According to DFT (PBE), KB$_2$H$_7$ (C2, No. 5) has a volume per atom of 12 Å³/atom.

At the DFT (PBE) level, indium molybdate (R3, No. 146) shows a volume per atom of 21 Å³/atom.

According to DFT (r2SCAN), lithium zinc scandium sulfide (Li$_7$Zn$_5$Sc$_3$S$_{13}$) (P3m1, No. 156) has a volume per atom of 18 Å³/atom.

According to r²SCAN+D3, MgF$_2$·5H$_2$O (C2/c, No. 15) has a volume per atom of 9 Å³/atom.

According to DFT (PBE), potassium vanadium telluride (KVTe$_2$) (P2$_1$/m, No. 11) has a volume per atom of 30 Å³/atom.

At the DFT (r2SCAN) level, B2 RuAl (Pm-3m) shows a volume per atom of 13 Å³/atom. As measured, it has a volume of 13.39 Å³/atom (diffraction).

At the r²SCAN+rVV10 level, Y2MnS4 (Cmc21) shows a volume per atom of 21 Å³/atom.

According to r²SCAN+rVV10, K2NaCoCl6 (I4/m) has a volume per atom of 23 Å³/atom.